{"compound": "NiGaGe", "space_group": "R-3m", "method": "DFT (r2SCAN)", "cell volume per atom [A^3/atom]": 14.9}
{"compound": "LiMgCdGaO4", "space_group": "Pc", "method": "DFT (r2SCAN)", "cell volume per atom [A^3/atom]": 12.3}
{"compound": "CaNi2Ga2", "space_group": "I4/mmm", "method": "DFT (r2SCAN)", "cell volume per atom [A^3/atom]": 16.6}
{"compound": "LiScTe2", "space_group": "R-3m", "method": "DFT (r2SCAN)", "cell volume per atom [A^3/atom]": 26.2}
{"compound": "W23Sn3Bi3", "space_group": "P4/nmm", "method": "r2SCAN+rVV10", "cell volume per atom [A^3/atom]": 18.9}
{"compound": "LiAg2SbS4", "space_group": "I-4", "method": "r2SCAN+rVV10", "cell volume per atom [A^3/atom]": 22.8}
{"compound": "CdZn3(SeH)Se3Cl", "space_group": "P2_1/m", "method": "HSE06+D3", "cell volume per atom [A^3/atom]": 22.5}
{"compound": "CoAlO2(OH)2", "space_group": "Pm", "method": "r2SCAN+rVV10", "cell volume per atom [A^3/atom]": 7.7}
{"compound": "NaCaAlTeO6", "space_group": "P21", "method": "r2SCAN+rVV10", "cell volume per atom [A^3/atom]": 10.6}
{"compound": "CoSn2Ge", "space_group": "Cmce", "method": "DFT (r2SCAN)", "cell volume per atom [A^3/atom]": 19.0}
{"compound": "AlHfTe2", "space_group": "P-3m1", "method": "DFT (r2SCAN)", "cell volume per atom [A^3/atom]": 27.2}
{"compound": "Ruddlesden-Popper Ba2PbO4", "space_group": "I4/mmm", "method": "hybrid DFT (HSE06)", "cell volume per atom [A^3/atom]": 17.6, "lab value": "volume 17.44 Å³/atom (diffraction)"}
{"compound": "SrBi2Se4", "space_group": "Pnma", "method": "r2SCAN+rVV10", "cell volume per atom [A^3/atom]": 29.6}
{"compound": "ScMo3N6", "space_group": "P6_322", "method": "DFT (r2SCAN)", "cell volume per atom [A^3/atom]": 11.8}
{"compound": "Co2GeSi", "space_group": "P21", "method": "DFT (r2SCAN)", "cell volume per atom [A^3/atom]": 11.2}
{"compound": "LaAgSe", "space_group": "Pnma", "method": "DFT (r2SCAN)", "cell volume per atom [A^3/atom]": 27.0}
{"compound": "ThGeTe", "space_group": "I4/mmm", "method": "DFT (r2SCAN)", "cell volume per atom [A^3/atom]": 27.5}
{"compound": "2H-CuAlO2", "space_group": "P63/mmc", "method": "hybrid DFT (HSE06)", "cell volume per atom [A^3/atom]": 10.0, "lab value": "volume 9.99 Å³/atom (diffraction)"}
{"compound": "Sc2CuAs", "space_group": "Cmcm", "method": "DFT (r2SCAN)", "cell volume per atom [A^3/atom]": 19.6}
{"compound": "Ba2NiNbO6", "space_group": "R-3m", "method": "r2SCAN+U", "cell volume per atom [A^3/atom]": 13.7}
{"compound": "Hf2Zr2Hg2CN2", "space_group": "P-3m1", "method": "DFT (r2SCAN)", "cell volume per atom [A^3/atom]": 15.4}
{"compound": "LiMg31O32", "space_group": "Pm-3m", "method": "DFT (r2SCAN)", "cell volume per atom [A^3/atom]": 9.3}
{"compound": "MgHfAs2", "space_group": "P-3m1", "method": "DFT (r2SCAN)", "cell volume per atom [A^3/atom]": 20.5}
{"compound": "HfZr6Se8", "space_group": "Fm-3m", "method": "DFT (r2SCAN)", "cell volume per atom [A^3/atom]": 21.3}
{"compound": "Tl4SnS3", "space_group": "P4/ncc", "method": "DFT (r2SCAN)", "cell volume per atom [A^3/atom]": 28.6, "lab value": "volume 27.26 Å³/atom (diffraction)"}
{"compound": "Bi2GeI2", "space_group": "R-3m", "method": "HSE06+D3", "cell volume per atom [A^3/atom]": 34.4}
{"compound": "Hf5Sb3", "space_group": "I4/mcm", "method": "DFT (LDA)", "cell volume per atom [A^3/atom]": 20.6}
{"compound": "Mg2MnN2", "space_group": "P-3m1", "method": "r2SCAN+rVV10", "cell volume per atom [A^3/atom]": 11.2}
{"compound": "Sc3NbN4", "space_group": "P6_3/mmc", "method": "DFT (r2SCAN)", "cell volume per atom [A^3/atom]": 11.0}
{"compound": "LaRuOsSi2", "space_group": "I-4m2", "method": "DFT (r2SCAN)", "cell volume per atom [A^3/atom]": 17.9}
{"compound": "La2MnO4", "space_group": "P4_2/ncm", "method": "r2SCAN+U", "cell volume per atom [A^3/atom]": 14.7}
{"compound": "Sr3P2H4", "space_group": "C2/m", "method": "r2SCAN+rVV10", "cell volume per atom [A^3/atom]": 19.3}